First-principles data

According to MACE-MPA-0 (machine-learned potential), Ag3Al4Co6Rh3 [Cm] has a mean atomic volume of 13.6 A^3/atom. At the DFT-r2SCAN level, In3N2Sn2Ti [P3m1] shows a mean atomic volume of 19.7 A^3/atom. According to MS-PBEl, Na3AlF6 [I4/mmm] (at 20 GPa) has a mean atomic volume of 11.4 A^3/atom. In experiments on Na3AlF6 (P21/c) at ambient pressure, the volume is 11.72 Å³/atom (diffraction). According to PET-MAD-S 1.6 (machine-learned potential), Ag2Al9Cu4 [P-1] has a mean atomic volume of 14.7 A^3/atom. At the BEEF-vdW level, MnOSeTl [P4/nmm] shows a ΔHf of -0.59 eV/atom. At the BEEF-vdW level, Mg4Zn2Se5Te [P3m1] shows an effective mass of electrons of 0.16 m0. At the DFT-PBEsol level, alpha-Ti [P63/mmc] (under +2.25% shear between [0001] and [11-20]) (remark: doubtful: the average over energy may be far from the value at the Fermi level itself, and can even change the other way) shows a mean density of states in a window of roughly ±0.2 eV centred on EF of 1.137 states/eV per atom. According to PET-MAD-S 1.6+D3(BJ) (machine-learned potential), FrRbNaSb [P-3m1] has a stiffness matrix element C44 of 8.84 GPa, a Poisson's ratio νH in the Hill approximation of 0.252, a longitudinal sound velocity vl (polycrystalline) of 2.360 km/s, an aggregate shear-wave velocity VS of 1.359 km/s and an elastic Debye temperature θD of 128.1 K. According to AM05, MoSiZr [I4/mmm] has a mean density of states in a window of roughly ±0.2 eV centred on EF of 0.565 states/eV per atom. According to DFT-r2SCAN, TaW3 [Immm] (+3% (100) biaxial strain) has a mean atomic volume of 17.0 A^3/atom. According to HISS, InTi3 [P4/mmm] has a mean density of states in a window of roughly ±0.2 eV centred on EF of 0.566 states/eV per atom. According to DFT-HSE06, ordered MgSb0.5As1.5 [Cmc21] (external pressure of 1 GPa) has a mean atomic volume of 27.0 A^3/atom. At the DFT-PBEsol level, Ca2MgO6Rh [R-3] shows a mean density of states in a window of roughly ±0.2 eV centred on EF of 0.496 states/eV per atom, a spin polarisation near the Fermi level of 3.24 % and a maximum local spin moment of 1.062 Bohr magnetons. At the revTPSS level, AlCOY [P63mc] shows a ΔHf of -1.74 eV/atom. At the DFT-HSE06 level, Cl6InNa2Sc [R3] (uniaxial strain ∥ [1-100]: +1.5%) shows a theoretical direct gap Eg,dir of 3.684 eV. According to DFT-PBEsol, Ta3B4 [Immm] (+1.5% uniaxial strain along [001], other dimensions held) has a mean density of states in a window of roughly ±0.2 eV centred on EF of 0.262 states/eV per atom, an energy relative to the unstrained structure of 4.075 meV per atom and a uniaxial stress σ (positive in tension) of 8.439 GPa.